DFT-r2SCAN predicts that rhombohedral YNbP2 (space group #166) has a mean atomic volume of 19.0 Å³ per atom.
HSEsol gives L10 PtMn (+2.25% (110) biaxial strain) a mean atomic volume of 15.1 Å³ per atom. As measured, unstrained PtMn (P4/mmm) has a volume of 13.79 Å³/atom (diffraction).
DFT-HSE06 gives BaPdGeSi2 (space group I4mm) a mean atomic volume of 20.4 Å³ per atom.
r2SCAN+SOC predicts that In2Al3As2Sb3 (space group R3m) has a mean atomic volume of 29.0 Å³ per atom.
EAM (force field) predicts that C11b Zr2Pd has a mean atomic volume of 21.0 Å³ per atom. Experimentally, it has a volume of 19.87 Å³/atom (diffraction).
DFT-HSE06 gives tetragonal K2HgSiSe4 (space group #121) a mean atomic volume of 28.1 Å³ per atom.
DFT-PBEsol predicts that trigonal MgCdZnO3 (space group #164) has a mean atomic volume of 10.6 Å³ per atom.
DFT (LDA) predicts that cubic RuPdSi (space group #216) has a mean atomic volume of 14.4 Å³ per atom.
DFT-r2SCAN gives hexagonal SrAuAs (space group #194) a mean atomic volume of 24.9 Å³ per atom.
DFT-HSE06 gives cubic Cd3In (space group #221) a mean atomic volume of 23.1 Å³ per atom.
DFT-PBEsol predicts that orthorhombic ordered HgS0.25Te0.75 (space group #38) (remark: doubtful: two programs disagree under PBEsol) has a mean atomic volume of 32.1 Å³ per atom.
SCAN gives monoclinic PbSnSeTe (space group #10) a mean atomic volume of 30.5 Å³ per atom.
HSEsol+SOC gives monoclinic Lu2InSn3O6 (space group #12) (-3% (010) biaxial strain) a mean atomic volume of 15.4 Å³ per atom.
DFT-HSE06 predicts that orthorhombic Cs3Au2I (space group #71) (uniaxial strain ε = -3% along [001]) has a mean atomic volume of 54.2 Å³ per atom.
DFT-PBEsol gives rhombohedral ordered In0.8Ga0.2Sb (space group #160) a mean atomic volume of 33.4 Å³ per atom.
DFT-PBEsol gives tetragonal In2Te5 (space group #87) (-4.5% (001) biaxial strain) a mean atomic volume of 30.8 Å³ per atom. Measurements on unstrained In2Te5 (C2/c) find a volume of 35.19 Å³/atom (diffraction).